Calculated properties

compound & symmetry & case & theory & remark & result & measured \\
\hline
Co2PtNi3 & P3m1 & -3.6% biaxial strain in the (0001) plane, other dimensions held & TASK & - & magnetization M 1.03 μ_B/atom & - \\
Au$_2$ZnO$_4$ & Fd$\bar{3}$m & - & HSE & doubtful: a missing or small moment may come from starting with too little spin, or none & calculated band gap 0.00 eV & - \\
FeGa$_{12}$ & Im$\bar{3}$ & - & r²SCAN & - & mean atomic volume 16.1 Å³/atom & - \\
ordered In$_{0.5}$Ga$_{0.5}$P$_{0.75}$As$_{0.25}$ & Pm & (001) biaxial strain, ε = +1.5% & SevenNet-l3i5 (machine-learned potential) & - & strain energy 4.035 meV per atom; average in-plane stress (tensile positive) 1.761 GPa & - \\
NaAlSiO$_4$ & I$\bar{4}$ & - & SevenNet-0+D3(BJ) (machine-learned potential) & - & mean atomic volume 13.4 Å³/atom & NaAlSiO4 (P32): volume = 13.44 Å³/atom (300 K, diffraction) \\
Hf3Ru4N7 & C2/m & - & r2SCAN+SOC & - & density of states within about 0.4 eV of the Fermi energy 0.532 states/eV per atom & - \\
ordered Ba$_{0.5}$Sr$_{0.5}$RuO$_3$ & Imm2 & - & HSE & - & largest on-site spin moment 1.432 Bohr magnetons & - \\
Hf$_5$WCo$_4$ & P4/mmm & - & PET-OMat-S (machine-learned potential) & without LO-TO splitting & highest optical phonon frequency at Γ 185 cm-1 & - \\
Y$_6$In$_2$N & Fm$\bar{3}$m & - & r²SCAN & - & mean atomic volume 25.5 Å³/atom & - \\
BaMg$_2$Ag$_3$ & P4/mmm & - & GGA-PBEsol & without LO-TO splitting & highest optical phonon frequency at Γ 225 cm-1 & - \\
Ca$_2$Ni$_3$CuSnSi & P3m1 & constrained to the Ca$_2$Ni$_3$CuSiGe lattice & r²SCAN & - & mean NN distance 2.488 angstrom; Sn-site bond length averaged over the 6 nearest neighbours 2.386 angstrom & - \\
Ti2Cr2C3 & C2/m & - & SevenNet-l3i5 (machine-learned potential) & - & B$_0$ 183 GPa & - \\
YLuAl2O6 & P-3m1 & +2% uniaxial strain along [1-100], other dimensions held & DD-r2SCANH & - & calculated minimum direct band gap 6.766 eV & - \\
Ag2ZnSnSTe3 & Cm & - & GGA-PBEsol & - & mean atomic volume 28.7 Å³/atom & - \\
NaAu$_3$ZrTe$_4$ & P$\bar{4}$2m & (100) biaxial strain, ε = -3.6% & r2SCAN+SOC & doubtful & harmonic mean of the directional hole effective masses 1.867 m_e & - \\
LuBiC$_3$N$_6$ & R3 & (0001) biaxial strain, ε = +2% & HSE & - & cell length a 6.606 angstrom; lattice parameter c 14.76 angstrom; crystallographic density D$_x$ 4.502 g/cm³; mean NN distance 1.410 angstrom; shortest N nearest-neighbour distance 1.202 angstrom; longest N bond length in the first coordination shell 1.244 angstrom & - \\
ScNb4Fe5 & P4/mmm & - & GGA-PBEsol & - & density of states within about 0.2 eV of the Fermi energy 0.825 states/eV per atom; spin polarization around the Fermi energy 62.31 %; largest on-site spin moment 1.175 Bohr magnetons; magnetocrystalline anisotropy energy (positive for an easy axis) 0.000 meV per atom; magneto-crystalline anisotropy energy (MAE) per volume (positive values favour an easy axis) 0.001 MJ/m³; orbital magnetic moment μ$_L$ of the most magnetic species 0.016 Bohr magnetons & - \\
Xe & Fm$\bar{3}$m & at a pressure of 4 GPa & PBEsol+D3 & - & conduction-band effective mass 0.43 m_e & - \\
Zn$_3$SSe$_2$ & P3m1 & - & evGW0@r2SCAN & - & calculated minimum direct band gap 2.833 eV & - \\
Ni3Pt5Si4 & I-42m & I-42m order with 75% unlike pairs & GGA-PBEsol & - & density of states within about 0.4 eV of the Fermi energy 0.390 states/eV per atom & - \\
La3Y2AlO9 & P3m1 & - & GGA-PBEsol & - & conduction-band effective mass 0.84 m_e & - \\
Ru2FeAl & Fm-3m & - & MACE-MPA-0 (machine-learned potential) & not the ground state & mean atomic volume 13.4 Å³/atom & - \\
ordered RbTe$_{0.5}$Se$_{0.5}$S$_2$ & P1 & - & PET-OMat-S (machine-learned potential) & - & mean atomic volume 33.1 Å³/atom & - \\
Hf2Pt3 & Cmcm & - & GGA-PBEsol & - & density of states within about 0.2 eV of the Fermi energy 0.464 states/eV per atom & - \\